Calculated properties

Cu3FeS4 (P-43m) by r2SCAN → Cu-projected mean phonon frequency 141 cm-1, Fe-projected mean phonon frequency 230 cm-1, S-projected mean phonon frequency 254 cm-1
Ag5SbS4 (Cmc21) by r2SCAN → frequency of the strongest IR mode 207 cm-1, highest infrared intensity among the vibrational modes 379 km/mol, total integrated IR intensity 2067 km/mol, highest polar LO phonon frequency 345 cm-1
LaCr3(BO3)4 (R32) by r2SCAN+U (remark: without LO-TO splitting) → top zone-centre optical mode 1343 cm-1
TlPrMo2O8 (P4/nnc), at 300 K by r2SCAN → a-axis lattice thermal conductivity 1.1 W/m-K, b-direction phonon thermal conductivity kph 1.1 W/m-K, lattice thermal conductivity along [001] 1.3 W/m-K
SrYAuSe3 (P21/m, monoclinic), electrons in the conduction band by r2SCAN + SOC (remark: The undoped crystal's own electrons and holes change the coefficient by 10 μV/K or more up to 10¹⁸ per cm³ at 600 K and up to 10¹⁹ at 900 K, and the second set's often at heavier doping and lower temperature too. Those values hang on the gap, and on giving electrons and holes the same relaxation time. r2SCAN usually makes a gap too narrow. HSE06 gives these bands a gap of 0.91 eV) → absolute Seebeck coefficient S(T = 300 K) at doping level N = 1e+18 cm⁻³ -379 μV/K, absolute Seebeck coefficient S(T = 300 K) at doping level N = 1e+19 cm⁻³ -202 μV/K, absolute Seebeck coefficient S(T = 300 K) at doping level N = 1e+20 cm⁻³ -82 μV/K
LaRh2Ga2 (P4/nmm, tetragonal) by r2SCAN → SC gap 0.56 meV, relative spread of the superconducting gap 38 %, London magnetic penetration depth 71 nm, coherence length 93 nm, phonon-enhanced Sommerfeld coefficient 10 mJ/(K² mol of formula units), density of states at the Fermi level for both spins 0.46 per eV per atom
Ga5As3Se3 (Pmm2), at 600 K by r2SCAN+rVV10 → upper cut-off frequency enclosing 50% of the integrated spectral thermal conductivity κ(ω) 46 cm-1, upper cut-off frequency enclosing 90% of the integrated spectral thermal conductivity κ(ω) 107 cm-1
Na2PdF4 (P21/c), holes by HSE06 + SOC → absolute Seebeck coefficient S(T = 600 K) at doping level N = 1e+18 cm⁻³ 782 μV/K, absolute Seebeck coefficient S(T = 600 K) at doping level N = 1e+19 cm⁻³ 584 μV/K, absolute Seebeck coefficient S(T = 600 K) at doping level N = 1e+20 cm⁻³ 385 μV/K, absolute Seebeck coefficient S(T = 600 K) at doping level N = 1e+21 cm⁻³ 183 μV/K
yttrium orthoscandate (YScO3) (Ibca, orthorhombic) by r2SCAN → main Raman peak position 406 cm-1, integrated intensity of the strongest Raman line as a percentage of the total 15, scattering efficiency of the most intense Raman band 51 ×10⁻⁹ per cm per sr, sum of the scattering efficiencies of all Raman lines 340 ×10⁻⁹ per cm per sr, average electronic dielectric constant 4.02
Sc4C3 (I-43d, cubic) by r2SCAN → large-polaron binding energy for holes 17 meV, Fröhlich polaron binding energy Ep (electron) 22 meV
Ta3S4 (P63/m, hexagonal) by r2SCAN → formation energy from the elements -1.1 eV per atom
CuMo2SbO8 (C2/c, monoclinic) by r2SCAN → volume 12 Å³ per atom [experiment: volume = 12.21 Å³/atom (diffraction)]